dicobalt trisulfide [#167] was studied in HSE06 (remark: doubtful), where its theoretical lowest direct bandgap equals 0.841 eV.
Within GW (G0W0 from HSE06), K$_4$Na$_2$SbBi [#187] (-1.2% strain applied along the [1$\bar{1}$00] axis) is found to have a theoretical lowest direct bandgap of 0.893 eV.
BaBiSe$_2$F [#129] (+1.5% strain applied along the [110] axis) was studied in evGW0@r2SCAN, where its theoretical lowest direct bandgap equals 0.754 eV.
Within r²SCAN, BaSrCoVO$_6$ [#216] is found to have a theoretical lowest direct bandgap of 0.813 eV.
Within TASK, CdI2-type hafnium(IV) sulfide (-1% strain applied along the [0001] axis) is found to have a theoretical lowest direct bandgap of 2.857 eV.
LuCuO$_2$ [#166] was studied in HSE06, where its theoretical lowest direct bandgap equals 4.076 eV and its hole effective mass m$_h$* harmonically averaged over directions equals 3.017 m_0.
Within HSE06, GeSiO$_3$ [#221] (at the lattice parameters of GeTiO$_3$) is found to have a theoretical lowest direct bandgap of 3.756 eV and a median energy of optical transitions of 6.989 eV.
Na$_4$SO$_5$ [#79] was studied in DSH, where its theoretical lowest direct bandgap equals 6.551 eV.
Within PBEsol, Ba2Ga2O5 [Imma] is found to have a theoretical lowest direct bandgap of 1.286 eV.
orthorhombic barium silicide was studied in evGW@r2SCAN, where its theoretical lowest direct bandgap equals 1.657 eV. As measured, BaSi2 (Pnma) has a smallest direct gap of 1.39 eV (film, 500 nm, 295 K, direct absorption edge from photocurrent spectrum).
Within GW (G0W0 from r2SCAN), Sn$_5$S$_2$Se$_2$Te [#160] ((10$\bar{1}$0) in-plane biaxial strain of +1.6%) is found to have a theoretical lowest direct bandgap of 0.270 eV.
Ba$_2$PbO$_2$S$_2$ [#11] was studied in DSH, where its theoretical lowest direct bandgap equals 2.917 eV.
Within rVV10, C$_8$H$_{26}$Al$_2$N$_4$ [#2] ((001) in-plane biaxial strain of +2%) is found to have a theoretical lowest direct bandgap of 3.584 eV.
Within PBE0, stannite Cu2HgSnTe4 ((100) plane strained biaxially by +3%, remaining dimensions unchanged) (remark: doubtful: the run may have ended in a false, metastable or unconverged electronic or spin state) is found to have a theoretical lowest direct bandgap of 0.201 eV.
Within r2SCAN+D3(BJ), ScSCl [R3m] is found to have a theoretical lowest direct bandgap of 3.000 eV.
Within HSE06+D3, auric chloride [#14] (at a pressure of 4 GPa) is found to have a theoretical lowest direct bandgap of 2.477 eV.
Within r²SCAN, BaScCuSe$_3$ [#63] (-3% strain applied along the [100] axis) is found to have a theoretical lowest direct bandgap of 0.960 eV.
Within HSE06, InAl$_2$P$_2$Bi [#44] (at the lattice parameters of InAl$_2$P$_2$Sb) is found to have a theoretical lowest direct bandgap of 0.720 eV.
Ta3NbO10 [Cm] (at 4 GPa) was studied in evGW0@r2SCAN, where its theoretical lowest direct bandgap equals 3.468 eV.
Within HSE12, CaPAsO$_6$ [#149] (at the lattice parameters of CaSbAsO$_6$) is found to have a theoretical lowest direct bandgap of 4.760 eV.
PbMg$_2$Se$_2$Te [#156] was studied in B1WC, where its theoretical lowest direct bandgap equals 2.019 eV.
C$_5$H$_6$O$_2$ [#14] (at a pressure of 3 GPa) was studied in HSE06+D3(BJ), where its theoretical lowest direct bandgap equals 3.889 eV.
Within DD-RSH-CAM, In2Si2O7 [C2/m] is found to have a theoretical lowest direct bandgap of 6.638 eV.
Cs$_2$KHS$_2$O$_8$ [#12] (at the lattice parameters of Cs$_2$KHSe$_2$O$_8$) was studied in HSE06, where its theoretical lowest direct bandgap equals 6.741 eV.